Computed values

With r2SCAN, we obtain for rhombohedral Pd₃Pt₂Cu₆ (space group R3̄m, #166) a volume of 13.3 Å³/atom.
With r2SCAN, we obtain for monoclinic TlPt(SO₄)₂ (space group C2/m, #12) a volume of 15.1 Å³/atom.
With r2SCAN, we obtain for tetragonal sodium zinc trihydroxide (NaZn(OH)₃) (space group P4₂bc, #106) a volume of 9.5 Å³/atom.
With r2SCAN, we obtain for tetragonal IrAuZn₂ (space group I4/mmm, #139) a volume of 14.4 Å³/atom.
Calculations on orthorhombic Zr₅CuAl₂ (space group Pbam, #55) with r2SCAN yield a volume of 19.9 Å³/atom.
Calculations on tetragonal CaYMg₂ (space group P4/mmm, #123) with r2SCAN yield a volume of 29.3 Å³/atom.
Measurements on C2H6N2O (P212121) find a volume of 8.86 Å³/atom (8 K, diffraction). With r2SCAN+rVV10, we obtain for orthorhombic C₂H₆N₂O (space group P2₁2₁2₁, #19) a volume of 8.0 Å³/atom.
With r2SCAN+rVV10, we obtain for orthorhombic fluorosulphonic acid (HSO₃F) (space group P2₁2₁2₁, #19) a volume of 11.8 Å³/atom.
With r2SCAN+U, we obtain for Li2FeO3 (space group C2) a volume of 8.5 Å³/atom.
When C10H14B2Cl4MnN2O4 (P-1) is measured, the volume is 10.97 Å³/atom (100 K, diffraction). Calculations on triclinic C₁₀H₁₄B₂Cl₄MnN₂O₄ (space group P1̄, #2) with r2SCAN+rVV10 yield a volume of 10.6 Å³/atom.
With r2SCAN, we obtain for monoclinic PdAuGa₂ (space group P2₁/m, #11) a volume of 16.0 Å³/atom.
Calculations on orthorhombic Ba₄YMo₃O₁₂ (space group Immm, #71) with r2SCAN+U yield a volume of 14.3 Å³/atom.
As measured, Hg11Ga4P4Cl16 (C2/m) has a volume of 29.07 Å³/atom (293 K, diffraction). Calculations on monoclinic Hg₁₁Ga₄P₄Cl₁₆ (space group C2/m, #12) with r2SCAN+rVV10 yield a volume of 28.7 Å³/atom.
With r2SCAN, we obtain for YPtAl2 (space group Pnma) a volume of 19.0 Å³/atom.
Calculations on monoclinic HgNbBr₆ (space group C2/m, #12) with r2SCAN+rVV10 yield a volume of 30.8 Å³/atom.
With r2SCAN+rVV10, we obtain for triclinic C₁₃H₁₁NSSe (space group P1̄, #2) a volume of 10.5 Å³/atom.
In the lab, Tl2PbCu(NO2)6 (Fm-3) shows a volume of 14.06 Å³/atom (diffraction). Calculations on orthorhombic Tl₂PbCu(NO₂)₆ (space group Fmmm, #69) with r2SCAN yield a volume of 13.9 Å³/atom.
Calculations on rhombohedral YMgPt₄Al₂ (space group R3̄m, #166) with r2SCAN yield a volume of 16.9 Å³/atom.
As measured, KLiMoO4·H2O (Pbca) has a volume of 13.18 Å³/atom (293 K, diffraction). Calculations on orthorhombic KLiMoO₄·H₂O (space group Pbca, #61) with r2SCAN yield a volume of 13.0 Å³/atom.
As measured, K2Ti(IO3)6 (R-3) has a volume of 15.42 Å³/atom (296 K, diffraction). Calculations on rhombohedral K₂Ti(IO₃)₆ (space group R3̄, #148) with r2SCAN yield a volume of 15.5 Å³/atom.
With r2SCAN+rVV10, we obtain for hexagonal chromium ditelluride (CrTe₂) (space group P6₃mc, #186) a volume of 26.4 Å³/atom.
Calculations on orthorhombic Cu₂TiSn (space group Pmmn, #59) with r2SCAN yield a volume of 15.7 Å³/atom.
With r2SCAN, we obtain for monoclinic Sr(N₃)Br (space group P2₁/m, #11) a volume of 18.3 Å³/atom.
Calculations on skutterudite ThPt₄Ge₁₂ with r2SCAN yield a volume of 18.9 Å³/atom.